| crystal | symmetry | case | method | calculated minimum direct energy gap [eV] | experiment |
|---|---|---|---|---|---|
| NbNaO2 | P63/mmc | - | GW (G0W0 from PBE) | 2.464 | - |
| ordered In0.5Ga0.5Sb0.5As0.5 | Cm | - | r2SCAN+D3(BJ) | 0.192 | - |
| Al3PAs2 | P3m1 | - | MS2 | 2.832 | - |
| Hf2ZrS6 | C2/m | -4.5% biaxial strain in the (001) plane, other dimensions held | optB88-vdW | 0.423 | - |
| cubic tungstic oxide | - | under biaxial strain of +1% in the (001) plane | PBE0@PBE | 3.732 | unstrained WO3 (P21/c): smallest direct gap = 3.5 eV (direct optical gap, photoelectrochemical) |
| stannous oxide | - | freestanding sheet, -3% uniaxial strain along the shortest lattice vector | HSE06@PBE | 4.122 | - |
| ordered Ba0.5Sr0.5HfO3 | P4/mmm | - | AM05 | 3.851 | - |
| ordered Zn0.5Cd0.5Te | I-42d | - | HSE06@PBE | 1.752 | - |
| indium(II) sulfide | P63/mmc | in the unit cell of InSe | PBE+D3(BJ) | 0.452 | unstrained InS (orthorhombic, Pnnm): smallest direct gap = 2.58 eV (single crystal, 10 K, optical absorption) |
| scheelite zirconium orthogermanate | - | - | GW (G0W0 from PBE) | 5.916 | - |
| BaSrTi2O6 | P4/mmm | - | HSEsol | 3.151 | BaSrTi2O6 (alloy, Pm-3m): smallest direct gap = 3.96 eV (film, optical transmittance) |
| carbon | Fd-3m | under biaxial strain of +1% in the (001) plane | RPBE | 5.355 | unstrained C (diamond, Fd-3m): smallest direct gap = 7.02 eV (single crystal, 295 K, reflectance) |
| CdMgHF3 | Cmcm | under biaxial strain of +1% in the (001) plane | HSE06+D3(BJ) | 6.303 | - |
| ordered WSe1.5Te0.5 | P3m1 | - | HSE06@PBE | 1.694 | - |
| PbSnO2 | P4mm | - | PBE0@PBE | 3.023 | - |
| ordered Ga0.625Al0.375S | P3m1 | - | PBE0@PBE | 3.605 | - |